DFT results

| Crystal | Symmetry | Case | Functional | Remark | Result | observed |
|---|---|---|---|---|---|---|
| trigonal B3PAsSb | P3m1 | -2.25% (0001) biaxial strain, out-of-plane dimension fixed | DFT-r2SCAN | - | energy relative to the unstrained structure 17.27 meV/atom; direction-averaged in-plane stress σip (positive for tension) -8.833 GPa | - |
| rhombohedral Sr2FeAgO6 | R-3 | - | WC | - | DOS within ~0.2 eV of EF 0.460 states/eV per atom; spin polarization ratio near the Fermi energy -16.21 %; highest spin magnetic moment among all atomic sites 2.494 μ_B | - |
| Pt5Ge | P-1 | - | optB88-vdW | - | volume 15.9 Å³ per atom | - |
| monoclinic SnPbGe2CSi3 | Pm | - | HSE12s | - | volume 21.7 Å³ per atom | - |
| rhombohedral InVO2 | R-3m | - | DFT-HSE06 | - | DOS within ~0.2 eV of EF 0.033 states/eV per atom; spin polarization ratio near the Fermi energy -25.08 %; Voigt–Reuss–Hill shear modulus 48.26 GPa; VRH Young's modulus 130.7 GPa; elastic stiffness c11 196.5 GPa; elastic stiffness c12 135.0 GPa | - |
| trigonal InAuNiSn | P3m1 | - | PET-OMat-S (machine-learned potential) | - | incompressibility 86 GPa | - |
| triclinic NiO2F2 | P-1 | uniaxially strained by -1.2% along [010] | DFT-HSE06 | - | calculated energy band gap 2.18 eV | - |
| trigonal BaLaNi2Sb2 | P-3m1 | - | AM05 | - | volume 24.9 Å³ per atom | - |
| tetragonal SrPdAuSi2 | I-4m2 | uniaxially strained by -1.2% along [110] | DFT-PBEsol | without LO-TO splitting | highest optical phonon frequency at Γ 355 cm-1 | - |
| cubic Li2RhGa | F-43m | - | rSCAN | - | volume 13.2 Å³ per atom | volume = 13.72 Å³/atom (diffraction) |
| rhombohedral VPdS2 | R-3m | - | AM05 | - | resistivity–mean free path product in the basal plane 17.22 10⁻¹⁶ Ω m²; (ρλ)_c 91.77 10⁻¹⁶ Ω m² | - |
| rhombohedral Be2Cd2S3Te | R3m | - | DFT-r2SCAN | - | me* 0.23 m_e | - |